Simulation summary

Within PET-OMAD-S (machine-learned potential), ScInO3 [R3c] (-4.5% biaxial strain in the (0001) plane) is found to have a frequency of the lowest Γ-point optical mode (negative values denote imaginary frequencies) of 141.5 1/cm. Within PBE0@PBE, yttrium tantalum oxide (YTaO4) [P-4m2] (under 16 GPa pressure) is found to have a calculated minimum direct energy gap of 5.491 eV. In the lab, YTaO4 (C2/c) at ambient pressure shows an optical gap of 5.0 eV (single crystal, absorption edge from Tauc plots of polarized transmittance).